GGA-PBEsol gives Co_Ni in Ca2NiRh3 in #166 (1-in-4 replacement) a lattice parameter a of 5.276 angstrom, a c of 12.38 angstrom, a ⟨d⟩ from the doped site to its 6 NNs of 2.546 angstrom and a lattice volume change on a per-atom basis of 0.040 %.
r²SCAN predicts that AuPdZr2 in #123 has a lattice parameter a of 4.349 angstrom and a c of 3.987 angstrom.
r²SCAN predicts that C_N (site 6 of 6) in BaN3W in #1 (8.33% C-doped) has a lattice parameter a of 3.753 angstrom, a b-axis length of 6.577 angstrom, a c of 6.892 angstrom, a mean dopant–nearest-neighbour distance of 1.354 angstrom and a lattice volume change on a per-atom basis of 0.905 %.
r²SCAN predicts that Ra2Si in #225 has a lattice parameter a of 8.220 angstrom.
r²SCAN predicts that Ir substituting for Zr (8-fold site) in Mn5Si3-type Zr5Si3 in P63/mcm (1 in 20) has a lattice parameter a of 7.945 angstrom, a c of 5.534 angstrom, a ⟨d⟩ from the doped site to its 8 NNs of 2.737 angstrom and a lattice volume change on a per-atom basis of -1.968 %.
HSE predicts that KMgSiTe4Tl in #23 has a lattice parameter a of 7.095 angstrom, a b-axis length of 8.558 angstrom and a c of 8.635 angstrom.
r²SCAN gives Pt_Cu (next to 8 Cu and 4 Rh) in Cu5Rh2 in #2 (1-in-20 replacement) a lattice parameter a of 4.479 angstrom, a b-axis length of 6.165 angstrom, a c of 6.762 angstrom, a ⟨d⟩ from the doped site to its 12 NNs of 2.629 angstrom and a lattice volume change on a per-atom basis of 1.255 %.
r²SCAN gives MoNTa in #129 a lattice parameter a of 3.077 angstrom and a c of 7.816 angstrom. When it is measured, a = 3.081, c = 7.8 Å (diffraction).
r²SCAN gives NbP2Ta in #5 a lattice parameter a of 4.709 angstrom, a b-axis length of 11.43 angstrom, a c of 7.443 angstrom and a lattice angle β of the conventional cell of 108.4 degrees.
r²SCAN predicts that Sn substituting for Sb (site 4 of 6) in In5Al3Sb8 in Amm2 (1 in 16) has a lattice parameter a of 4.497 angstrom, a b-axis length of 9.062 angstrom, a c of 25.85 angstrom, a ⟨d⟩ from the doped site to its 4 NNs of 2.740 angstrom and a lattice volume change on a per-atom basis of 0.036 %.
r²SCAN predicts that Ag substituting for Hg (site 2 of 3) in Hg3Zn3S4Se2 in Cm (1 in 9) has a lattice parameter a of 15.02 angstrom, a b-axis length of 3.981 angstrom, a c of 9.768 angstrom, a ⟨d⟩ from the doped site to its 4 NNs of 2.536 angstrom and a lattice volume change on a per-atom basis of -0.827 %.
r²SCAN+D3(BJ) predicts that TaMoSe4 in Pmma has a lattice parameter a of 12.91 angstrom, a b-axis length of 3.381 angstrom and a c of 5.864 angstrom.